First-principles data

According to r2SCAN, a (11-1) slab of SnV4O12 [#5] (remark: may be polar) has a surface energy of 0.56 J/m².

At the the study of doping limits (r2SCAN, against HSE06's band edges) level, Li6Nb2O7 [#2] shows a n-type doping limit below the conduction-band bottom of 0.57 eV and a p-type doping limit above the valence-band top of 0.73 eV.

At the r2SCAN level, Ta2NiGa3 [P63/mmc] shows a bulk modulus of 191 GPa.

At the HSE06 level, CuHg2AlS4 [#82] shows a calculated least direct gap of 1.34 eV and a calculated band gap with spin-orbit coupling of 1.32 eV.

At the r2SCAN+rVV10 level, a (001) slab of gallium bismide [#129] shows a work function of 4.25 eV.

At the r2SCAN+U level, the (100) surface of Sr2MoO4 [Cmce] shows a surface energy of 1.04 J/m².

At the r2SCAN level, Ir3Si2 [P-3m1] shows a bulk modulus of 264 GPa.

At the r2SCAN level, Ti4CH3 [R-3m] shows a volume of 9.5 Å³ per atom.

At the the study of a defect (r2SCAN, against HSE06's band edges) level, an O interstitial in BaBi2O6 [#162] shows a defect's formation energy in mid-gap, under the growth that favours it of 0.97 eV and an interstitial's formation energy in mid-gap, from its element of 0.82 eV.

At the a learned potential, on slabs that it relaxed and DFT didn't level, Ca2Ge3O8 [#12] shows a mean surface energy of the equilibrium shape, from slabs that a learned potential relaxed and DFT didn't of 1.06 J/m², a share of the equilibrium shape on its main form of face, from slabs that a learned potential relaxed and DFT didn't of 31 %, a flatness of the equilibrium shape, from slabs that a learned potential relaxed and DFT didn't of 1, an elongation of the equilibrium shape, from slabs that a learned potential relaxed and DFT didn't of 1.314 and a sphericity of the equilibrium shape, from slabs that a learned potential relaxed and DFT didn't of 0.93.

According to r2SCAN, CaZnSi3O8 [P-1] has a volume of 13.0 Å³ per atom. When it is measured, the volume is 12.99 Å³/atom (293 K, diffraction).

According to HSE06, AgBiO2 [#11] has a calculated band gap of 2.22 eV.

According to r2SCAN, TaSn2 [#70] has a volume of 22.3 Å³ per atom. Measurements on it find a volume of 22.04 Å³/atom (diffraction).

According to HSE06, ZnGa2Ge3Te2 [#5] has a calculated band gap of 0.74 eV.

According to r2SCAN, a (21-31) slab of PrAg2Al3 [#191] has a surface energy of 1.22 J/m².

According to r2SCAN, a (100) slab of ZrOsSi [#62] has a work function of 3.06 eV.

At the r2SCAN+U ΔSCF, scaled to measurement level, RaLaAlO4 [P212121] shows an estimated energy of Ce³⁺'s lowest 4f-5d absorption of 3.28 eV.

According to r2SCAN, Nb54F [P-4m2] (no spin) has an energy of formation of -0.03 eV per atom.

According to HSE06, Tl8TeS7O24F8 [Cm] has a calculated band gap with spin-orbit coupling of 4.12 eV, a density of 4.87 g/cm³ and an energy above competing phases of 46 meV/atom.

At the r2SCAN level, Rh5AgZn6 [#71] shows a volume of 13.6 Å³ per atom.

At the r2SCAN level, VCr [#221] shows an energy of formation of 0.03 eV per atom.

At the r2SCAN+rVV10 level, titanium trisulphide [#11] (no spin) shows a shear modulus of 27.5 GPa and a Young's modulus of 68.3 GPa.

At the a search for surface states (r2SCAN) level, CuAu-type InGaAs2 (remark: may differ on a face or cut of like energy) shows a calculated semilocal surface band gap of 0.29 eV.

At the r2SCAN level, sulvanite Cu3VS4 [P-43m] shows a shear modulus of 28 GPa and a Young's modulus of 70 GPa.